DFT results

Crystal; Space group; System; Functional; Calculated band-gap energy [eV]; measured
orthorhombic Nb4P3N; #44; -; r2SCAN+rVV10; 0.00; -
MgSiF6; R-3; -; DD-r2SCANH; 14.99; -
rhombohedral AgInS2; #160; -; HSE06; 1.51; AgInS2 (I-42d): band gap 1.86 eV (300 K, polarized electroreflectance)
rhombohedral LiBe4N3; #166; -; HSE06; 4.47; -
tetragonal Ra2Fe3O6(O2); #121; -; HSE06; 3.05; -
HgZnSeI2; Cm; -; HSE06; 2.25; -
Cr(NH3)4O(OH)·2H2O; Cm; -; HSE06; 3.23; -
monoclinic SbS2F6; #14; -; HSE06; 3.19; -
triclinic Cs9In5Si7O26; #1; -; r2SCANh; 2.80; -
monoclinic Rb3AsTeSeS2; #14; start: r²SCAN; GW (G0W0 from r2SCAN); 3.60; -
orthorhombic IrO3F; #74; -; r2SCAN+rVV10; 0.00; -
triclinic Ca3TiO5; #2; -; r2SCAN; 3.36; -